DFT results

Task: estimate the Boltzmann equation in the hybrid HSE06 result for Mg1 O5 Zr2 (Cmcm, #63) (temperature: 600).
Answer: mean lattice thermal conductivity at 600 K by the Boltzmann equation in HSE06 4.65 W/(m K), lattice thermal conductivity in its worst direction at 600 K by the Boltzmann equation in HSE06 4.04 W/(m K), ratio of the best direction's lattice thermal conductivity to the worst's at 600 K by the Boltzmann equation in HSE06 1.25, mean width of the phonons, as a share of their frequency, at 600 K by the Boltzmann equation in HSE06 6.22 % and share of the lattice thermal conductivity that is tunnelling between modes at 600 K by the Boltzmann equation in HSE06 15.23 %

Q: What does r²SCAN give for Cs2NaGaF6 (R-3m)?
A: The bulk modulus is 40 GPa.

Task: estimate the r²SCAN result for BaB2S4 (Cc).
Answer: volume 21.6 Å³ per atom
In experiments on it, the volume is 20.99 Å³/atom (diffraction).

Q: What does r²SCAN give for chalcopyrite AgGaSe2 (I-42d)?
A: The electron-phonon coupling λ with 0.1 holes per atom in r2SCAN is 0.37, the logarithmic mean energy of the phonons that couple with 0.1 holes per atom in r2SCAN is 8.9 meV, the superconducting temperature by anisotropic theory with 0.1 holes per atom in r2SCAN is 0.2 K and the superconducting temperature with 0.1 holes per atom in r2SCAN is 0.2 K.

Q: What does r²SCAN give for C3 Nb2 Ta1 (C2/m, #12)?
A: The volume is 11.2 Å³ per atom.

Q: What does HSE06 give for NaDyS2 (R-3m) (remark: 4f levels left out)?
A: The calculated least direct gap is 4.05 eV.

Task: estimate the r²SCAN result for B2 HfCo (Pm3̄m, #221).
Answer: largest atomic moment 1.44 μB, magnetisation 0.35 T, size of the spin polarisation at Fermi level 63 % and lead of parallel spins over the best other order 34 meV per magnetic atom

Q: What does ensemble Monte Carlo (on r2SCAN's valleys corrected by HSE06) give for Ga1 Te2 Tl1 (I4/mcm, #140) (remark: with couplings borrowed from higher states)?
A: The drift velocity of electrons at 20 kV/cm is 0.132 10⁷ cm/s.